First-principles data

Task: estimate the DFT-HSE06 result for PdSrTeO₆ (space group P312).
Answer: calculated band gap 3.46 eV

Q: What does G0W0 with spin-orbit coupling give for In₄AsP₃ (space group Amm2)?
A: The calculated band gap is 1.00 eV.

Task: estimate the DD-r²SCANH with spin-orbit coupling result for GaIn₃P₄ (space group P4̄3m).
Answer: calculated band gap 1.74 eV
In the lab, In0.75Ga0.25P (P63mc) shows a band gap of 1.6 eV (nanostructure, 10 K, photoluminescence assigned to band-to-band emission).

Q: What does DFT-HSE06 give for ScBiS₃ (space group R3c)?
A: The calculated band gap is 2.43 eV.

Q: What does r²SCAN+rVV10 give for BiSn₂Ba (space group Cm)?
A: The calculated band gap is 0.00 eV.

Q: What does DFT-HSE06 give for Sr₂P₂S₆ (space group R3̄)?
A: The calculated band gap is 4.09 eV.

Task: estimate the DFT-HSE06 result for Be₂PbK₂F₈ (space group R3̄m).
Answer: calculated band gap 7.12 eV

Q: What does r²SCAN+U give for K2NaCuF6 (space group Fm-3m)?
A: The calculated band gap is 2.54 eV.

Task: estimate the an optimally tuned hybrid with spin-orbit coupling result for wurtzite zinc selenide (space group P6₃mc).
Answer: calculated band gap 2.78 eV
Experimentally, it has a band gap of 2.8 eV (wurtzite, 300 K, direct).

Task: estimate the DFT-HSE06 result for MoTiN₂ (space group P6₃/mmc).
Answer: calculated band gap 0.00 eV

Task: estimate the DFT-r2SCAN result for Cu₂Sr₂O₅ (space group Pbam).
Answer: calculated band gap 0.00 eV

Q: What does G0W0 with spin-orbit coupling give for monoclinic bismuth scandate?
A: The calculated band gap is 4.10 eV.

Task: estimate the r²SCAN0 result for TaBaF₇ (space group Pa3̄).
Answer: calculated band gap 9.45 eV

Task: estimate the DFT-HSE06 result for Ag₃SbTe₃ (space group R3c).
Answer: calculated band gap 1.00 eV

Task: estimate the DFT-r2SCAN result for Na₂CsAsO₄ (space group I4̄2m).
Answer: calculated band gap 4.14 eV

Task: estimate the DFT-HSE06 result for zinc silicate (space group I4̄2d).
Answer: calculated band gap 4.69 eV
In the lab, Zn2SiO4 (willemite, R-3) shows a band gap of 5.4 eV.